## Sc2YSiC (P4/mmm, No. 123)
HSE06 results
E_f: -0.71 eV per atom

## Nb2O5 (Pmma)
r2SCAN results
E_f: -2.89 eV per atom
measured: Nb2O5 (phase not stated): formation enthalpy = -1900 kJ/mol (298 K)

## AlIn2Sc4N7 (I4mm, No. 107)
vdW-DF2 results
remark: doubtful: it includes the strain energy of another functional's geometry
E_f: -1.31 eV per atom

## NiCuRu4 (P3m1, No. 156)
r2SCAN results
E_f: 0.16 eV per atom

## CaIn3 (Pm-3m)
r2SCAN results
E_f: -0.40 eV per atom

## Pt3WS8 (C2/m, No. 12)
SevenNet-0 (machine-learned potential) results
remark: doubtful: it includes the strain energy of another functional's geometry
E_f: -0.38 eV per atom

## Ti4W (C2/m, No. 12)
LDA results
remark: doubtful: it includes the strain energy of another functional's geometry
E_f: 0.02 eV per atom

## ScSb (P6_3/mmc, No. 194), relaxed from the NiAs structure type
RPA@r2SCAN results
E_f: -1.07 eV per atom
measured: ScSb (Fm-3m): formation enthalpy = -224 kJ/mol (298 K, direct synthesis calorimetry)

## In2Ir2Ca (I4/mmm, No. 139), initial structure: Fmmm
LDA results
remark: doubtful: it includes the strain energy of another functional's geometry
E_f: -0.22 eV per atom

## Cu3Ti2 (Cmcm, No. 63)
MACE-MPA-0 (machine-learned potential) results
E_f: -0.07 eV per atom
measured: Cu3Ti2 (P4/nmm): formation enthalpy = -46.8 kJ/mol, or -0.09701 eV/atom (calorimetry)

## SnCoNb (P-62m, No. 189)
SevenNet-0 (machine-learned potential) results
remark: doubtful: it relaxed to a cell whose proportions differ from the given one's by over 8%
E_f: -0.16 eV per atom

## TiCu2MgTe4 (I-42m, No. 121)
r2SCAN results
E_f: -0.51 eV per atom

## InPd2Pu2 (P4/mbm, No. 127)
PBEsol results
remark: not the ground state
E_f: -0.57 eV per atom

## Ga4CdSb4Se (R3m, No. 160)
LDA results
remark: doubtful: it includes the strain energy of another functional's geometry
E_f: -0.20 eV per atom

## HfZrSe4 (P2/m)
rev-vdW-DF2 results
E_f: -1.36 eV per atom

## In2S2Te (Immm, No. 71)
SevenNet-l3i5 (machine-learned potential) results
E_f: -0.41 eV per atom